| Crystal | Symmetry | Functional | Bulk modulus [GPa] | observed |
|---|---|---|---|---|
| Ni2PdP | I-4, No. 82 | r2SCAN | 206 | - |
| Nb3GaC2 | P63/mmc, No. 194 | r2SCAN | 219 | - |
| Li4Fe3AlO8 | P-4m2, No. 115 | r²SCAN+U | 145 | - |
| Fe2Co5Si | P4/mmm | r2SCAN | 204 | - |
| Fe5Ge | P4/mmm, No. 123 | r2SCAN | 155 | - |
| Gd3NCl6 | P-1, No. 2 | r²SCAN+rVV10 | 41 | - |
| Ba2LaReO6 | Fm-3m | r2SCAN | 138 | - |
| GaOF | P41212, No. 92 | r2SCAN | 93 | - |
| BaCr2As2 | I4/mmm, No. 139 | r2SCAN | 55 | - |
| wurtzite-stannite Cu2MgSiS4 | - | r2SCAN | 80 | - |
| TiMoN2 | Pmmn, No. 59 | r2SCAN | 331 | - |
| rock-salt ScS | Fm-3m | r²SCAN+rVV10 | 110 | - |
| Na2BaTa2O7 | I4/mmm, No. 139 | r2SCAN | 127 | - |
| Ba2GeS4 | Pnma, No. 62 | r²SCAN+rVV10 | 39 | - |
| MoN | P63/mmc, No. 194 | r2SCAN | 372 | MoN (P63mc): bulk modulus 360 GPa (polycrystal, ultrasonic velocities) |
| AgCd2InS4 | Pmn21 | r²SCAN+rVV10 | 62 | - |